DFT results

ZrTi5 (P-6m2), at 5 GPa
functional: DFT-PBEsol
cell length a: 2.900 Å
c-axis length: 13.93 Å
density: 5.407 g cm⁻³
average distance from each atom to its closest neighbor: 2.800 Å
min. Zr–1NN distance: 2.900 Å
first-shell Zr bond distance (max.): 3.016 Å

TaNbMo2C2 (P3m1)
functional: WC
E_f: -0.41 eV atom⁻¹

Hf2ZrC2N (P3m1)
functional: AM05
E_f: -1.31 eV atom⁻¹

PtAgCuAl (Pmmm), -0.5% strain applied along the [010] axis
functional: TPSS
D(E) averaged from about 0.2 eV below to about 0.2 eV above EF: 0.368 states/eV per atom
⟨vF⟩: 7.245 10⁵ m/s

Zn6MnO8 (Fm-3m)
functional: PBE0
calculated band gap: 4.09 eV

ZrTa3Nb4N8 (P3m1), at 6 GPa
functional: DFT-r2SCAN
D(E) averaged from about 0.4 eV below to about 0.4 eV above EF: 0.213 states/eV per atom

ordered Mg0.5Zn0.5O (P-4m2), +1% biaxial strain parallel to (001)
functional: WC
cell volume per atom: 11.9 Å³ per atom

ordered CuIn0.5Ga0.5O2 (P-3m1)
functional: PBE0
calculated Eg (direct): 3.505 eV

YPdSb (F-43m), lattice fixed to that of YNiSb
functional: DFT-PBEsol
Poisson's ratio (Voigt–Reuss–Hill average): 0.325
vL (polycrystal): 5.394 km/s
vt (polycrystal): 2.748 km/s
θD from elastic constants: 334.7 K

alpha-Cs3Sb2Cl9 (P321), at 6 GPa
functional: DFT-PBEsol
ΔV/V: -20.17 %

Pb4C3Ge (Amm2)
functional: DFT (LDA)
remark: doubtful: it includes the strain energy of another functional's geometry
E_f: 1.35 eV atom⁻¹

rock-salt ZrN (Fm-3m)
functional: DFT-PBE
second-order elastic constant C44: 120.6 GPa
Poisson's ratio (Voigt–Reuss–Hill average): 0.248
vL (polycrystal): 7.932 km/s
vt (polycrystal): 4.594 km/s
θD from elastic constants: 660.5 K
measured: C44 = 138 GPa (295 K, neutron scattering), Poisson's ratio = 0.26, Debye temperature = 515 K (calorimetric)

TiVO4 (I-4m2), +2.4% biaxial strain parallel to (001)
functional: DFT (LDA)
calculated band gap: 0.00 eV

AuCuSn2 (P-3m1), +3.6% strain applied along the [0001] axis
functional: PET-OMat-S (machine-learned potential)
strain-induced change in total energy: 6.737 meV per atom
tension-positive uniaxial stress: 2.768 GPa

NiAs-type MnTe
functional: SCAN
maximum site-projected spin moment: 4.218 μB
measured: ordered moment = 4.8 μB (hexagonal NiAs type, for Mn, neutron diffraction)

InGaAsSb (Pmm2)
functional: PET-OMAD-S (machine-learned potential)
G_Hill: 24.64 GPa
E_VRH: 63.47 GPa

Pb2ZrNbO6 (Pmm2)
functional: r²SCAN+rVV10
D(E) averaged from about 0.2 eV below to about 0.2 eV above EF: 0.269 states/eV per atom

Sr2HfSnO6 (I4/m)
functional: DFT-PBE
remark: doubtful
direction-averaged hole mass mh (harmonic mean): 2.012 m_e

VPbS2 (P63/mmc), -3% equibiaxial strain in (11-20), other strain components zero
functional: DFT-PBEsol
remark: doubtful
D(E) averaged from about 0.2 eV below to about 0.2 eV above EF: 0.286 states/eV per atom

Ga2SeTe2, sheet, on the lattice of Sb2SeTe2
functional: DFT-HSE06
calculated band gap: 0.00 eV

GaSBr, free-standing 2D crystal, lattice fixed to that of CrSBr
functional: DFT-PBE
calculated band gap: 0.99 eV

ordered ZnSe0.5Te0.5 (P-4m2), +1% strain applied along the [110] axis
functional: DFT-PBE
⟨ε⊥⟩: -0.352 %

Rh2NiCu2Al5 (C2/m)
functional: SevenNet-0 (machine-learned potential)
bulk elastic modulus: 133 GPa

AgNO2 (Imm2)
functional: r²SCAN+D3(BJ)
calculated Eg (direct): 1.735 eV